Computed values

monoclinic Mg6Si2SO (C2/m) was studied in MACE-MPA-0 (machine-learned potential), where its K0 equals 61 GPa.
Within PET-OMAD-S (machine-learned potential), Hf2TiSnZn2N2 (Amm2) is found to have a K0 of 110 GPa.
Within MACE-MPA-0 (machine-learned potential), tetragonal Nb2Co2SiGe (P-4m2) is found to have a K0 of 197 GPa.
orthorhombic Ag4Au4Sn (Imm2) was studied in r2SCAN, where its K0 equals 114 GPa.
monoclinic Rb4Na2BiAs (C2/m) was studied in MACE-MPA-0 (machine-learned potential), where its K0 equals 10 GPa.
Within PET-OMat-S (machine-learned potential), tetragonal Ga4PAs2Sb (I-4) is found to have a K0 of 58 GPa.
CrPt5 (Cmmm) was studied in PBEsol, where its K0 equals 267 GPa.
Within PBEsol, tetragonal NbWO4 (I41md) is found to have a K0 of 280 GPa.
MgYAuAg (F-43m) was studied in SevenNet-0 (machine-learned potential), where its K0 equals 72 GPa.
NiC2N2S2 (C2/m) was studied in rev-vdW-DF2, where its K0 equals 29 GPa. In the lab, it shows a bulk modulus of 17 GPa (295 K, synchrotron powder XRD to 4 kbar).
Within PET-OMAD-S (machine-learned potential), Cs2BaCdHgS4 (Cm) is found to have a K0 of 21 GPa.
Within PBEsol, MnCuIn2 (P4/mmm) is found to have a K0 of 97 GPa.
Rb2MgCl2I2 (I4/mmm) was studied in PBEsol, where its K0 equals 18 GPa.
Within PBEsol, hexagonal LaYO3 (P-6m2) is found to have a K0 of 107 GPa.
monoclinic CoCu5 (Pm) was studied in PBEsol, where its K0 equals 176 GPa.
AuCoS2 (P63/mmc) was studied in PBEsol, where its K0 equals 126 GPa.
tetragonal Mg3Ge2 (P4/mbm) was studied in PET-OMAD-S (machine-learned potential), where its K0 equals 53 GPa.
Within r2SCAN, Ti6VCrMn8 (I4/mmm) is found to have a K0 of 212 GPa.
Within PBEsol, orthorhombic Cr2Co3Ni3 (Fmmm) (remark: doubtful) is found to have a K0 of 231 GPa.
monoclinic BeZnCd2SeTe3 (Cm) was studied in PBEsol, where its K0 equals 49 GPa.
Within MACE-MPA-0 (machine-learned potential), Ag6InAl (R-3) is found to have a K0 of 70 GPa.
hexagonal Y3MnAl3Si2 (P-62m) was studied in PBEsol (remark: not the ground state), where its K0 equals 98 GPa.
trigonal ordered Ta0.5Nb0.5N (P3m1) was studied in MACE-MPA-0 (machine-learned potential), where its K0 equals 342 GPa.
Within EAM (force field), monoclinic Pd2Cu4Ag (Cm) is found to have a K0 of 136 GPa.
ZrTi3V6Ir2 (R3m) was studied in PBEsol, where its K0 equals 198 GPa.
rhombohedral BaCaPt3Cu (R3m) was studied in HSE06, where its K0 equals 103 GPa.
orthorhombic Pt2Ni3Cu2Al7 (Amm2) was studied in PET-OMat-S (machine-learned potential), where its K0 equals 152 GPa.
Within PET-OMat-S (machine-learned potential), orthorhombic Ta5Mn (Cmmm) is found to have a K0 of 196 GPa.
Within PET-MAD-S 1.6 (machine-learned potential), rhombohedral KRbPt2F12 (R-3m) is found to have a K0 of 22 GPa.
tetragonal ordered Mo2.5W0.5Si (P-4m2) was studied in PET-OMat-S (machine-learned potential), where its K0 equals 249 GPa.
Within PET-OMAD-S (machine-learned potential), orthorhombic ordered In4.5Ga0.5Pb (Pmmm) (remark: doubtful: it relaxed to a cell whose proportions differ from the given one's by over 8%) is found to have a K0 of 42 GPa.
RuNi3Ge2 (Pmc21) was studied in PET-OMat-S (machine-learned potential), where its K0 equals 183 GPa.